Calculated properties

formula, symmetry, case, method, remark, result, expt.
cubic barium difluoride, Fm-3m, -, LDA, -, electron band mass 0.47 m₀, -
Zn3STe2, I-4m2, -, PBEsol, -, lowest optical phonon frequency at Γ (imaginary shown as negative) 51.66 cm-1, -
cooperite (platinous sulfide), -, "-4.5% biaxial strain in (001), no Poisson relaxation", HSE06@PBE, -, theoretical smallest direct gap 1.704 eV, "unstrained PtS (tetragonal, B17, P42/mmc): optical gap 0.8 eV (polycrystal)"
GaAl3N4, P-4m2, +1% uniaxial strain along [001], PBEsol, without LO-TO splitting, top zone-centre optical mode 816 cm-1, -
ZrSiC2, R3m, -, GLLB-SC, -, electron band mass 0.60 m₀, -
MgAl, Fd-3m, with the lattice vectors of LiAl, PBE, doubtful, average Fermi velocity 10.17 10⁵ m/s, -
LiTlO2, I4_1/amd, -, PET-OMat-S (machine-learned potential), -, volume 12.5 Å^3/atom, -
TiSi, Fm-3m, -, vdW-DF-C09, -, DOS near EF (about ±0.2 eV) 0.294 states/eV per atom; average Fermi velocity 3.482 10⁵ m/s, -
Ca2MoWO8, I-4, -, PBEsol, -, εs 11.8, -
ZrTaC2, P4/nmm, -, PBEsol, -, electrical resistivity at 300 K 22.5 μΩ cm, -
NiAs-type magnesium selenide, P6_3/mmc, -, revTPSS, -, formation energy per atom -1.36 eV per atom, MgSe (phase not stated): formation enthalpy -65.2 kcal/mol (298 K)
L12 Pt3In, Pm-3m, -, vdW-DF-C09, -, volume 16.1 Å^3/atom, volume 15.86 Å³/atom (diffraction)
antiperovskite Sr3NSb, Pm-3m, under biaxial strain of +2.4% in the (111) plane, PBEsol, -, theoretical bandgap 0.19 eV, "Sr3NSb (Pm-3m): optical gap 1.15 eV (at an unstated temperature, by diffuse reflectance, on a powder)"
boron nitride (BN), F-43m, "+2% biaxial strain in (001), no Poisson relaxation", RPBE, -, directional harmonic mean hole mass ⟨1/mh*⟩⁻¹ 0.522 m₀; energy relative to the unstrained structure 13.84 meV atom⁻¹; average in-plane stress (σxx + σyy)/2 (tensile > 0) 17.47 GPa, -
WZ indium monophosphide, -, -, PBEsol, -, volume 25.4 Å^3/atom, InP (F-43m): volume 25.03 Å³/atom (diffraction)
2H-stannic sulfide, P-3m1, under biaxial strain of -1% in the (0001) plane, PET-OMAD-S+D3(BJ) (machine-learned potential), -, energy relative to the unstrained structure 1.896 meV atom⁻¹; average in-plane stress (σxx + σyy)/2 (tensile > 0) -1.390 GPa, -
indium monoiodide (InI), Cmcm, at 2 gigapascals, LDA, -, directional harmonic mean hole mass ⟨1/mh*⟩⁻¹ 0.112 m₀, -
Ni3PtAl4, Im-3m, -, PET-OMAD-S (machine-learned potential), -, aggregate shear-wave velocity VS 2.556 km s⁻¹; Debye temperature from elastic wave velocities 368.9 K, -
zinc-blende AlAs, F-43m, -, PBEsol on HSE06 bands+SOC, -, spherically averaged electron mobility μn (300 K) 459.9 cm²/(V s); directionally averaged hole mobility at 300 K 189.7 cm²/(V s), "electron mobility 294 cm²/(V s) (zincblende), hole mobility 200 cm²/(V s) (zincblende, 300 K, intrinsic)"
lithium metaniobate (LiNbO3), P6_3, -, PBEsol, -, compression modulus 142 GPa, "LiNbO3 (R3c): bulk modulus 115.4 GPa (single crystal, 298 K, constant E, Reuss value from measured single-crystal elastic constants)"
3C-carborundum, -, under biaxial strain of +0.5% in the (001) plane, PBE, doubtful: the result may have an error that comes from the set-up or the analysis, electron band mass 0.30 m₀, "unstrained SiC (zincblende, F-43m): electron mass 0.31 m_e"
Hf2ZrC3, P-3m1, with the lattice vectors of Hf2TiC3, r2SCAN, -, "DOS near EF (about ±0.2 eV) 0.122 states/eV per atom; Drude ħω_p (rms average over x, y and z) 3.549 eV; in-plane Drude plasma frequency 3.530 eV; Drude plasma energy ħω_p along the c axis 3.587 eV; ρ × λ (directional average) 28.39 10⁻¹⁶ Ω m²; product of resistivity and electron mean free path in the ab plane 29.04 10⁻¹⁶ Ω m²", -
lithium fluoride (LiF), -, at 4.5 gigapascals, PBEsol, -, volume 7.7 Å^3/atom, LiF (Fm-3m) at ambient pressure: volume 8.17 Å³/atom (diffraction)
alpha-anhydrous beryllium sulfate, -, under biaxial strain of -2.4% in the (001) plane, PBEsol, -, aggregate shear-wave velocity VS 3.706 km s⁻¹; Debye temperature from elastic wave velocities 537.0 K, -
calcium magnesium nitride (CaMg2N2), P-3m1, -, PET-OMat-S+D3(BJ) (machine-learned potential), -, volume 12.9 Å^3/atom, -
rock-salt CsF, Fm-3m, -, PBEsol, -, ρ_calc 4.771 g/cm^3; ⟨dNN⟩ 2.979 Å; unit-cell parameter a 5.958 Å; mean distance d_avg of the 6 nearest atoms from the F site 2.979 Å, "density 4.64 g/cm³ (single crystal), a = 6.01 Å (rock-salt, 298 K)"
CsCl-type caesium bromide, -, at 4 gigapascals, PET-OMAD-S (machine-learned potential), without LO-TO splitting, top zone-centre optical mode 105 cm-1, CsBr (Pm-3m) at ambient pressure: highest zone-centre phonon 76.39 cm⁻¹ (measured phonon dispersion)
Cs3KI4, Pm-3m, -, PBEsol, -, "relative permittivity εr (electronic contribution, averaged over directions) 2.877; polarization-averaged long-wavelength refractive index 1.696; double refraction (ne − no) 0.000", -
hcp rhenium, P6_3/mmc, at 7.5 gigapascals, PBEsol, -, unit-cell parameter a 2.734 Å; c 4.415 Å; ρ_calc 21.64 g/cm^3; ⟨dNN⟩ 2.714 Å; shortest Re nearest-neighbour distance 2.714 Å; largest Re–ligand distance in the first coordination shell 2.734 Å, "Re (P63/mmc) at ambient pressure: density 21.1 g/cm³ (at STP); Re (hexagonal, P63/mmc) at ambient pressure: a = 2.762, c = 4.457 Å (298 K)"
LiGaSb, P6_3/mmc, -, r2SCAN, -, volume 20.7 Å^3/atom, -
TaW2, I4/mmm, -, LDA, -, DOS near EF (about ±0.2 eV) 0.367 states/eV per atom; average Fermi velocity 8.347 10⁵ m/s, -
wolfram (W), -, under biaxial strain of -1% in the (111) plane, EAM (force field), -, volume 15.3 Å^3/atom, "unstrained W (Im-3m): volume 15.85 Å³/atom (298 K, diffraction)"